Computed values

formula, space group, case, functional, remark, result, experiment
NbMoN₂, Pmm2, -, DFT (LDA), doubtful: it includes the strain energy of another functional's geometry, energy of formation -1.18 eV per atom, -
ordered Ge₀.₂₅Si₀.₇₅, R3m, -, GFN1-xTB (tight binding), without LO-TO splitting, top optical phonon 442 cm⁻¹, "Ge0.25Si0.75 (diamond-type random alloy, Fd-3m): highest zone-centre phonon 502 cm⁻¹ (film, 300 K, Raman scattering)"
Bi₆TeSe₅, P3m1, -0.5% biaxial strain in the (0001) plane, PBE+D3(BJ), -, lattice constant a 4.237 Å; lattice constant c 22.93 Å; density 8.276 g/cm³; mean distance to the nearest neighbour 2.949 Å; shortest distance from Bi to its first shell of neighbours 2.872 Å; longest distance from Bi to its first shell of neighbours 3.406 Å, -
WReS₄, P6̄m2, at 6 GPa, DFT (LDA), -, density of states within about 0.2 eV of the Fermi level 0.553 states/eV per atom, -